Simulation summary

half-Heusler PdYSb (space group F-43m); rSCAN; calculated minimum vertical band gap: 1.158 eV
NbN (space group I41md); HSE06; calculated minimum vertical band gap: 1.209 eV
zinc-blende InSb (space group F-43m), under 2 GPa; HSE06; calculated minimum vertical band gap: 0.574 eV; vs expt.: InSb (zincblende, F-43m) at ambient pressure: band gap = 0.18 eV (298 K)
Sc5AlN6 (space group P2/m); LDA (remark: doubtful: the gap is so narrow that the bands may be crossed or inverted); calculated minimum vertical band gap: 0.051 eV
SnCaF6 (space group P312), under 16 GPa; DD-RSH-CAM; calculated minimum vertical band gap: 12.51 eV
Ti2Ba3O7 (space group Fmm2), uniaxial strain ∥ [010]: -2.25%; RS-DDH+SOC; calculated minimum vertical band gap: 4.572 eV
HfTi3Si2C6 (space group P3m1), +0.75% biaxial strain in the (0001) plane; LDA; calculated minimum vertical band gap: 0.842 eV
RbMgBi (space group P4/nmm), -2.25% biaxial strain in the (110) plane; B1WC; calculated minimum vertical band gap: 1.291 eV; ΔE vs. the undeformed cell: 5.783 meV/atom; mean biaxial stress (tension positive): -1.188 GPa
AuCaSrP (space group F-43m); AM05; calculated minimum vertical band gap: 0.664 eV
PtNi3O6 (space group R3), +3% biaxial strain in the (0001) plane; LDA+U; calculated minimum vertical band gap: 0.455 eV
GaBAs2 (space group P3m1); SCAN; calculated minimum vertical band gap: 0.419 eV
Al4GaP5 (space group I-4m2); LDA; calculated minimum vertical band gap: 1.518 eV
hexagonal K3Sb; r²SCAN50; calculated minimum vertical band gap: 2.636 eV; vs expt.: band gap = 1.1 eV (α)
CdCu2SiSTe2Se (space group Cm), under +1.2% shear between [100] and [010]; AM05; calculated minimum vertical band gap: 0.359 eV
alpha-SnS (space group Pnma); ωB97X; calculated minimum vertical band gap: 5.871 eV; vs expt.: smallest direct gap = 1.39 eV (alpha-SnS, orthorhombic Pnma, single crystal, 27 K, spectroscopic ellipsometry)
Hg4PbSeTe4 (space group R3m), in the unit cell of CdHg4SeTe4; HSE06; calculated minimum vertical band gap: 0.475 eV
AlGaScN3 (space group I4mm), biaxially strained by +4.5% in the (110) plane; HSE06; calculated minimum vertical band gap: 2.062 eV; ΔE vs. the undeformed cell: 42.37 meV/atom; mean biaxial stress (tension positive): 13.52 GPa
IrLaH6 (space group R-3m), biaxially strained by -2.4% in the (11-20) plane; LDA+SOC; calculated minimum vertical band gap: 2.542 eV
Cd3PBrI2 (space group Pm), +1.5% [010] uniaxial strain, lateral dimensions fixed; optB86b-vdW; calculated minimum vertical band gap: 1.270 eV
CdZn2In2O6 (space group R3m), +1.5% biaxial strain in the (11-20) plane; HSE06; calculated minimum vertical band gap: 1.957 eV; ΔE vs. the undeformed cell: 3.513 meV/atom; mean biaxial stress (tension positive): 2.799 GPa
SnSrBa (space group F-43m); TASK; calculated minimum vertical band gap: 1.039 eV
AgLuS2 (space group C2); HSE06; calculated minimum vertical band gap: 3.365 eV
MoS3 (space group P63); LC-ωPBE; calculated minimum vertical band gap: 5.808 eV
Hf2SnS3Se3 (space group P3m1); HSE06; calculated minimum vertical band gap: 1.727 eV